When CdTe (P63mc) is measured, the band gap is 1.47 eV (film, UV-Vis absorption). wurtzite CdTe [P63mc] (+2% biaxial strain in the (11-20) plane, other dimensions held) was studied in PBE0, where its calculated energy gap equals 1.9 eV. Within PBEsol, AgAl4 [I4/mmm] (on the lattice of CuAl4) is found to have a calculated energy gap of 0.0 eV. B4 Li8 Mg1 O12 Sr1 [P2/m] was studied in PBE, where its calculated energy gap equals 4.6 eV. Within LDA, the sodium mercury oxide Na2HgO2 [I4/mmm] is found to have a calculated energy gap of 1.6 eV. Within GW (G0W0 from PBE), the scandium yttrium aluminum oxide ScYAl2O6 [P-3m1] (at 10 GPa) is found to have a calculated energy gap of 6.0 eV. Ba1 Ge2 O7 Sn1 [Imma] was studied in PBE0, where its calculated energy gap equals 3.2 eV. When unstrained CaTiO3 (orthorhombic, Pnma) is measured, the band gap is 3.6 eV. Within PBE, tetragonal CaTiO3 (-3% strain along the [110] axis, no transverse cell relaxation) is found to have a calculated energy gap of 2.3 eV. Ag1 In1 S1 Se1 [I212121] was studied in PBE0@PBE, where its calculated energy gap equals 1.8 eV. In the lab, K3Sb (Fm-3m) shows a band gap of 1.4 eV (cubic, p-type). cubic K3Sb was studied in PBE+D3, where its calculated energy gap equals 0.8 eV. Within PBEsol, Ge1 Ru4 Si3 [R3] ([0001] axis strained uniaxially by -0.75%) is found to have a calculated energy gap of 0.2 eV. Within HSEsol, SnGeS2 [R-3m] (remark: doubtful: the step to a band edge, which was taken from another method's bands, may not hold here) is found to have a calculated energy gap of 0.0 eV. Within PBEsol, As1 Nb1 S4 [Cm] (constrained to the SbNbS4 lattice) (remark: doubtful: the gap is so narrow that the bands may be crossed or inverted) is found to have a calculated energy gap of 0.0 eV.